Simulation summary

SrCa7Sn4Se16 in C2/m by HSEsol => volume per atom 28.4 Å³/atom
La-Ir-Ag compound La₆Ir₂Ag in #162 by r2SCAN => formation energy per atom -0.46 eV per atom
SrWN₃ (strontium tungsten nitride) in #1 by HSE06 => calculated direct gap E_g^dir 2.24 eV, bandgap calculated with spin–orbit coupling (SOC) 1.95 eV
antifluorite dilithium telluride, spin-unpolarized by r2SCAN+rVV10 => volume per atom 22.7 Å³/atom [experiment: Li2Te (Fm-3m): volume 22.93 Å³/atom (diffraction)]
moganite (silicon(IV) oxide), (110) slab by G0W0 from r2SCAN, with the vacuum from r2SCAN => one-shot GW electron affinity at the most stable facet 0.83 eV, E_vac − E_VBM (G0W0, lowest-energy surface) 10.57 eV [experiment: SiO2 (amorphous): electron affinity 0.9 eV (300 K, approximate), ionisation energy 9.4 eV]
Sr₃SnH₂ (strontium tin hydride) in #63 by HSE06 => total magnetic moment per atom 0.00 Bohr magnetons per atom
Hf-Mo-Ir compound Hf₂MoIr in #225, (311) slab by the study of adsorption in HSE06 (starting from r2SCAN's structures) => HSE06 ΔE_ads(H) -1.087 eV
Y₂AgS (yttrium silver sulfide) in #63 by r2SCAN+rVV10 => B_0 85 GPa
Mo-Mn-Ni-Al compound MoMn₈Ni₉Al₁₈ in #12, (110) slab by r2SCAN => γ_surf 1.90 J/m²
SnCdCu₂Te₂Se₂ in #42 by derived from HSE06, and from the study of doping limits (r2SCAN+rVV10, against HSE06's band edges) => energy span from the hole-doping limit to the electron-doping limit 0.46 eV
Zn2SnSiN4 in Pmn21, (010) surface by r2SCAN => ionization potential (semilocal DFT) 5.56 eV, semilocal EA 3.96 eV
Li₅SbO₅ in #12 by HSE06 => calculated band gap 4.73 eV